Calculated properties

Crystal  Symmetry  System  Method  Remark  Cell volume per atom [Å³ per atom]  experiment
TiTaCSn  No. 156  -  PBEsol  -  17.9  -
lonsdaleite (carbon)  No. 194  -  PBEsol  -  5.6  volume = 5.56 Å³/atom (diffraction)
PdFe  No. 221  -  PBE  not the ground state  14.4  -
ordered In0.2Al0.8As0.2Sb0.8  No. 160  -  MACE-MPA-0 (machine-learned potential)  -  29.6  -
GaBAs2  No. 160  biaxially strained by +1% in the (10-10) plane  PBEsol  -  18.4  -
BaPbSn2O6  No. 123  -  r²SCAN  -  13.9  -
ordered W0.8Mo0.2  No. 12  biaxially strained by +0.8% in the (100) plane  PBE  -  16.1  -
CoNi3Si8  No. 65  -  PBE  -  13.3  -
AlB6N6Sb  No. 42  -  GFN1-xTB (tight binding)  -  10.7  -
silicon carbide  No. 156  -  optB88-vdW  -  11.7  SiC (R3m): volume = 10.33 Å³/atom (diffraction)
Hf3VCN3  I4mm  -  MACE-MPA-0 (machine-learned potential)  -  11.3  -
Hf3W2Si3  No. 193  -  PBE  -  16.7  -
Mn6O11F  No. 38  -  PBE+U  -  10.0  -
LiIrAl2  No. 225  -  r²SCAN  -  13.6  volume = 13.54 Å³/atom (diffraction)
ordered CdSe0.5Te0.5  No. 156  biaxially strained by -0.5% in the (11-20) plane  PET-MAD-S 1.6 (machine-learned potential)  -  31.9  -
Pb2GeSi  R3m  -  PBEsol  -  30.4  -
gold  No. 12  -  PET-OMAD-S (machine-learned potential)  doubtful  16.9  Au (Fm-3m): volume = 16.88 Å³/atom (293 K, diffraction)
LuMg3  No. 221  -  SevenNet-0 (machine-learned potential)  -  24.6  -
YSc2In2N5  No. 139  -  r²SCAN  -  12.7  -
wurtzite aluminum antimonide  -  -  PBEsol  -  29.1  AlSb (F-43m): volume = 28.86 Å³/atom (diffraction)
BaAgMn2F7  No. 74  -  PBE+U  -  16.2  -
NiCuAl2  No. 123  biaxially strained by +1% in the (100) plane  MACE-MPA-0 (machine-learned potential)  -  12.6  -
ZrWMo4N6  No. 156  uniaxial strain ε = +1.5% along [1-100]  r²SCAN  -  10.4  -
TaVMoSi6  No. 3  at 6 GPa  PBE  -  13.3  -
GdRu3  No. 221  -  PBEsol  -  15.9  -
BaHfSi3O9  No. 188  -  PBEsol  -  14.2  volume = 14.20 Å³/atom (diffraction)
rock-salt ZrB  Fm-3m  -  PW91  -  14.7  -
ScBiAl2O6  R3  -  MACE-MPA-0 (machine-learned potential)  -  10.8  -
LiIn  No. 123  -  revPBE  -  20.5  LiIn (Fd-3m): volume = 19.53 Å³/atom (diffraction)
NbCu5  No. 167  -  PBE  -  13.1  -
CdSnSb2  P3m1  +2% uniaxial strain along [0001]  vdW-DF-C09  -  35.4  -
iridium diphosphide  No. 14  -  r²SCAN  -  15.3  -